Crystal; Symmetry; Theory; E_form [eV atom⁻¹]; measured
Y2WC2; C2/c; r2SCAN; -0.4; -
scandium nickel phosphide (Sc2Ni12P7); P-6; r2SCAN; -0.8; -
TaWC2; R-3m; r2SCAN; -0.2; -
TlInTeO6; P-421m; r2SCAN+rVV10; -1.3; -
Ti3SiN2; P63/mmc; r2SCAN; -1.5; -
La3NTe3; Cmce; r2SCAN+rVV10; -1.9; -
CuAu I; -; r2SCAN; -0.1; formation enthalpy -18 kJ/mol (at 320 K, by liquid tin solution calorimetry)
LiHf2ZrRu2Ir3Al2Si; Imm2; r2SCAN; -0.9; -
LiMn2Si2Te6; P-31c; r2SCAN; -0.4; -
tantalum nitride (Ta8N13); C2/m; r2SCAN; -1.3; -
La2SiO4Te; Pbcm; r2SCAN+rVV10; -3.3; -
Rb6Fe6SnSi17O48; P1; r2SCAN+U; -2.7; -
AgSbSe; Pnma; r2SCAN+rVV10; -0.1; -
osmium tantalum oxide (OsTaO6); Fm-3m; r2SCAN; -1.9; -
dichromium phosphide (Cr2P); P21/m; r2SCAN; -0.2; -
Li2MgSiTe4; I-42m; r2SCAN+rVV10; -0.7; -